Computed values

[PET-MAD-S 1.6 (machine-learned potential)] CdSe in Fm-3m, +2% biaxial strain in the (001) plane: atomic volume = 24 A^3/atom [experimental value: unstrained CdSe (P63mc): volume = 28.05 Å³/atom (diffraction)]
[rMS-RPBEl] CoInSn4 in P4/mmm: calculated bandgap energy = 0.0 eV
[HSE] AlNaS₂ in C2/c, monoclinic: calculated minimum direct band gap = 4.590 eV
[GGA-PBEsol] PdAuNiCr in Pmmm, orthorhombic: crystal density = 12.49 g/cc, mean NN distance = 2.658 angstrom, average distance between Au and its 12 nearest neighbours = 2.690 angstrom, average distance between Ni and its 12 nearest neighbours = 2.690 angstrom
[r²SCAN] ZnCaOS in P6₃mc, hexagonal, +0.75% [112̄0] uniaxial strain: wavenumber of the lowest-lying optical phonon at the Brillouin zone centre (negative if imaginary) = 69.37 cm-1, ε∞ (isotropic average) = 4.440, directionally averaged long-wavelength refractive index = 2.107
[LDA] ordered Ga₀.₅Al₀.₅P₀.₅Sb₀.₅ in P4̄m2, tetragonal (remark: doubtful: it includes the strain energy of another functional's geometry): formation enthalpy = -0.2 eV atom⁻¹
[GGA-PBEsol] AlGa₂B₂P₅ in Cm, monoclinic: wavenumber of the lowest-lying optical phonon at the Brillouin zone centre (negative if imaginary) = 85.41 cm-1
[r²SCAN] RuAl4 in P-6m2, on the lattice of AgAl4: mean NN distance = 2.714 angstrom, mean distance d_avg of the 12 nearest atoms from the Ru site = 2.720 angstrom
[MS2] trigonal BaSi2 in P-3m1, at 6 GPa: calculated bandgap energy = 0.0 eV [experimental value: BaSi2 (phase not stated) at ambient pressure: band gap = 1.3 eV (indirect, approximate)]
[GGA-PBEsol] Cu₄Li₂Pt in I4/mmm, tetragonal, fixed PtAu₂Cu₄ cell: electronic density of states near the Fermi level (within about 0.2 eV) = 0.323 states/eV per atom
[BEEF-vdW] Hf2Zr2C in P4/mmm: wavenumber of the lowest-lying optical phonon at the Brillouin zone centre (negative if imaginary) = 97.71 cm-1
[r2SCAN0] SrSnF6 in R-3: calculated bandgap energy = 9.6 eV
[GGA-PBEsol] SiC in P3m1, trigonal, +3% biaxial strain parallel to (112̄0), zero out-of-plane strain (remark: without LO-TO splitting): highest optical phonon frequency at Γ = 854 cm-1 [experimental value: unstrained SiC (3-layer polytype, F-43m): highest zone-centre phonon = 795 cm⁻¹ (Raman)]
[r²SCAN] NiAu in Pm3̄m, cubic: electronic density of states near the Fermi level (within about 0.2 eV) = 1.245 states/eV per atom, ⟨vF⟩ = 2.792 10⁵ m/s
[WC] In₅AlP₆ in P3̄1m, trigonal: calculated bandgap energy = 0.0 eV
[PET-MAD-S 1.6 (machine-learned potential)] Ti₂TaHfN₂ in Pm, monoclinic: wavenumber of the lowest-lying optical phonon at the Brillouin zone centre (negative if imaginary) = 110.0 cm-1